Simulation summary

Calculations on arsenic on the tellurium site in Cd2HgSeTe2 (space group #5) (substituted fraction x = 1/8) with optPBE-vdW (remark: doubtful: it includes the strain energy of another functional's geometry) yield a substitutional energy of 1.2 eV. Calculations on RuCu4Al10 (space group #139) with DFT (r2SCAN) yield a lattice parameter along the a axis of 4.057 Å and a lattice constant c of 29.07 Å. With DFT (PBEsol), we obtain for tantalum on the zirconium site (4-fold site) in Zr4GaC2 (space group #63) (substituted fraction x = 1/24) a DOS within ~0.4 eV of EF of 0.507 states/eV per atom. With PBE0, we obtain for stannite-type Cu2HgSiTe4 a calculated largest eigenvalue gap in the neighborhood of the Fermi level of 1.613 eV and a calculated energy gap between occupied and unoccupied states of 1.613 eV. Calculations on magnesium dititanate (space group #15) with DFT (r2SCAN) yield a calculated largest eigenvalue gap in the neighborhood of the Fermi level of 3.160 eV and a calculated energy gap between occupied and unoccupied states of 3.160 eV. As measured, MgTi2O5 (alloy, Cmcm) has a band gap of 3.4 eV. Calculations on the LaNiRhSn2(100) surface (space group #129) (4.4 Å thick layer) with r²SCAN+rVV10 yield a WF of 4.0 eV. With MACE-MPA-0 (machine-learned potential), we obtain for TaMoRuCo4Rh (space group #38) a volume per atom of 13 Å³ per atom. With Stillinger-Weber (force field), we obtain for Cd5S3Te2 (space group #160) (remark: without LO-TO splitting) a highest phonon wavenumber at q = 0 (without LO–TO splitting) of 361 cm⁻¹.